{"compound": "Al2PAs", "space_group": "C222", "system": "Te substituting for As (site 1 of 2), 1 in 12", "method": "r²SCAN", "remark": "doubtful", "substitution energy [eV]": 1.29}
{"compound": "(1 0 0) AuCuCs2Cl2Br4 surface", "space_group": "I4/mmm, #139", "system": "14.9 Å film", "method": "GGA-PBEsol", "ionization potential (IP) [eV]": 5.92}
{"compound": "Ge5Si", "space_group": "R32, #155", "system": "C-for-Si substitution, 1 in 8", "method": "HISS+SOC", "calculated largest eigenvalue gap in the neighborhood of the Fermi level [eV]": 0.718, "calculated occupied-unoccupied gap [eV]": 0.718}
{"compound": "β-beryllia", "system": "Pt-for-Be substitution, 6.25% Pt", "expt.": "undoped BeO (wurtzite, P63mc): band gap = 10.6 eV", "method": "HSE", "remark": "doubtful", "calculated largest eigenvalue gap in the neighborhood of the Fermi level [eV]": 2.198}
{"compound": "Pb2CdSeTe2", "space_group": "P3m1", "method": "WC", "remark": "doubtful: the gap is so narrow that the bands may be inverted", "hole effective mass mh* harmonically averaged over directions [m_e]": 0.747}
{"compound": "ordered Hg0.25Zn0.75S", "space_group": "Amm2, #38", "method": "WC", "E_form [eV/atom]": -0.76}
{"compound": "BiO2 (bismuth tetroxide)", "space_group": "C2/c, #15", "expt.": "volume = 13.98 Å³/atom (diffraction)", "method": "r²SCAN", "cell volume per atom [Å³/atom]": 14.3}
{"compound": "(11-20) ScNaS2 surface", "space_group": "R-3m, #166", "system": "3.7 Å film", "method": "DFT-LDA", "ionization potential (IP) [eV]": 6.10}
{"compound": "L12 Ru3Nb", "space_group": "Pm-3m, #221", "system": "Sc-for-Nb substitution, 1 in 8", "method": "r²SCAN", "DOS within ~0.4 eV of EF [states/eV per atom]": 1.108}
{"compound": "Al4Ga4Te3Se5", "space_group": "P3m1, #156", "system": "Sb-for-Te substitution (site 1 of 3), 1 in 9", "method": "r²SCAN+D3(BJ)", "a-axis length [Å]": 3.870, "c [Å]": 33.01, "average nearest-neighbor distance at the 3-coordinate dopant site [Å]": 2.604, "lattice volume change on a per-atom basis [%]": -0.627}
{"compound": "ordered Zr0.75Ti0.25Te2", "space_group": "R-3m, #166", "method": "DFT-LDA", "remark": "doubtful: it includes the strain energy of another functional's geometry", "E_form [eV/atom]": -0.79}
{"compound": "Zn2Sc6CS", "space_group": "C2/m, #12", "method": "GGA-PBEsol", "bulk modulus [GPa]": 83}
{"compound": "A15 Nb3Si", "space_group": "Pm-3n, #223", "expt.": "a = 5.12 Å (A15, metastable, made by explosive compression)", "method": "r²SCAN", "a-axis length [Å]": 5.098}
{"compound": "AlCu2AgSc4", "space_group": "R-3m, #166", "system": "neutral Cu-on-Ag antisite defect, 32-atom cell", "method": "r²SCAN+SOC", "DOS within ~0.4 eV of EF [states/eV per atom]": 0.721}
{"compound": "SrZnO2 (strontium zinc oxide)", "space_group": "Pna21, #33", "method": "MACE-MPA-0 (machine-learned potential)", "E_form [eV/atom]": -2.17}
{"compound": "InNb3", "space_group": "P4/mmm, #123", "method": "optB88-vdW", "DOS within ~0.4 eV of EF [states/eV per atom]": 0.689}
{"compound": "(1 0 0) HgCd4S4Te surface", "space_group": "Imm2, #44", "system": "8.5 Å film", "method": "vdW-DF-cx", "remark": "doubtful: it includes the strain energy of another functional's geometry", "surface energy per unit area [J/m²]": 0.47}
{"compound": "PtPd5", "space_group": "C2/m", "system": "(010) surface, 8.2 Å film", "method": "GGA-PBEsol", "DOS within ~0.2 eV of EF [states/eV per atom]": 2.223}
{"compound": "TiIr2RhAl4", "space_group": "R-3m", "system": "(11-20) surface, 10.7 Å film", "method": "DFT-LDA", "remark": "not the ground state; doubtful: it includes the strain energy of another functional's geometry", "surface energy per unit area [J/m²]": 1.97}
{"compound": "α-gallium(II) telluride", "system": "free-standing 2D crystal, 1 layer", "method": "rev-vdW-DF2", "electron affinity [eV]": 3.80}
{"compound": "Mo2AsS2", "space_group": "P-1", "system": "neutral As vacancy, 30-atom cell", "method": "DFT-LDA", "DOS within ~0.4 eV of EF [states/eV per atom]": 0.369}
{"compound": "Nb6SnS8", "space_group": "P-3", "system": "Se substituting for S (4-fold site), 1 in 24", "method": "GGA-PBEsol", "DOS within ~0.4 eV of EF [states/eV per atom]": 0.348}
{"compound": "In4Al2P5Sb", "space_group": "P1", "system": "As substituting for P (site 5 of 5), 1 in 10", "method": "r²SCAN", "a-axis length [Å]": 4.167, "unit-cell edge length b [Å]": 7.211, "c [Å]": 10.98, "average nearest-neighbor distance at the 4-coordinate dopant site [Å]": 2.580, "lattice volume change on a per-atom basis [%]": 0.878}
{"compound": "Ga3AlSiO8", "space_group": "Cm", "system": "P substituting for O (site 6 of 8), 1 in 16", "method": "HSE", "a-axis length [Å]": 12.45, "unit-cell edge length b [Å]": 3.101, "c [Å]": 9.512, "average nearest-neighbor distance at the 4-coordinate dopant site [Å]": 2.477, "lattice volume change on a per-atom basis [%]": 11.01}